{"compound": "Li2TiO3", "space_group": "Imm2", "method": "r2SCAN+U", "average volume per atom [A^3/atom]": 8.6, "experiment": "Li2TiO3 (C2/c): volume 8.86 Å³/atom (diffraction)"}
{"compound": "tetragonal Cu5HgSe4Sn2Te4", "space_group": "P-42m", "method": "r²SCAN", "average volume per atom [A^3/atom]": 26.2}
{"compound": "rhombohedral C2S3Sc5", "space_group": "R-3m", "method": "r²SCAN", "average volume per atom [A^3/atom]": 15.7}
{"compound": "orthorhombic CsGeSb", "space_group": "Pnma", "method": "r²SCAN", "average volume per atom [A^3/atom]": 42.9}
{"compound": "ZrMo2O8", "space_group": "C2/m", "method": "vdW-DF3-opt2", "average volume per atom [A^3/atom]": 14.8, "experiment": "ZrMo2O8 (C2/c): volume 13.00 Å³/atom (diffraction)"}
{"compound": "monoclinic Al2KNaSb8", "space_group": "Pm", "method": "r2SCAN+rVV10", "average volume per atom [A^3/atom]": 31.6}
{"compound": "monoclinic Cu3Hf2LiO6", "space_group": "C2/m", "method": "r2SCAN+U", "average volume per atom [A^3/atom]": 12.8}
{"compound": "cubic DyHg", "space_group": "Pm-3m", "method": "r²SCAN", "average volume per atom [A^3/atom]": 25.1, "experiment": "volume 24.84 Å³/atom (diffraction)"}
{"compound": "orthorhombic CoH2Ni", "space_group": "Pmma", "method": "r²SCAN", "average volume per atom [A^3/atom]": 6.3}
{"compound": "Na5B6C6", "space_group": "P-31m", "method": "r²SCAN", "average volume per atom [A^3/atom]": 9.9}
{"compound": "cubic CuOPd2Ti3", "space_group": "Fd-3m", "method": "r²SCAN", "average volume per atom [A^3/atom]": 13.3}
{"compound": "Sc2SiS", "space_group": "Cmcm", "method": "r²SCAN", "average volume per atom [A^3/atom]": 17.9}
{"compound": "monoclinic O7PSm3", "space_group": "P2_1/c", "method": "r²SCAN", "average volume per atom [A^3/atom]": 15.9}
{"compound": "tetragonal Ag10F4Pb3S2", "space_group": "I4/mmm", "method": "r²SCAN", "average volume per atom [A^3/atom]": 18.1}
{"compound": "Ag2BeSiSe4", "space_group": "I-4", "method": "revTPSS", "average volume per atom [A^3/atom]": 22.2}
{"compound": "Ca3PbSe4", "space_group": "I4/mmm", "method": "r2SCAN+rVV10", "average volume per atom [A^3/atom]": 26.7}
{"compound": "rhombohedral LaNiO3", "method": "GGA-PBEsol", "average volume per atom [A^3/atom]": 10.9, "experiment": "volume 11.25 Å³/atom (diffraction)"}
{"compound": "orthorhombic CLa2N2Rh", "space_group": "Immm", "method": "r2SCAN+rVV10", "average volume per atom [A^3/atom]": 15.7}
{"compound": "orthorhombic Be3CdSe4", "space_group": "Pmn2_1", "method": "HSE06", "average volume per atom [A^3/atom]": 19.5}
{"compound": "tetragonal HfNTa", "space_group": "P4/nmm", "method": "r²SCAN", "average volume per atom [A^3/atom]": 14.1}
{"compound": "triclinic CuO4PbSiTl", "space_group": "P-1", "method": "r2SCAN+U", "average volume per atom [A^3/atom]": 16.4}
{"compound": "Ruddlesden-Popper Al2La2O7Sr", "method": "r²SCAN", "average volume per atom [A^3/atom]": 12.1}
{"compound": "PtSnO4", "space_group": "P21212", "method": "r²SCAN", "average volume per atom [A^3/atom]": 11.5}
{"compound": "Fe3NiP10S2", "space_group": "P-1", "method": "GGA-PBEsol", "average volume per atom [A^3/atom]": 14.1}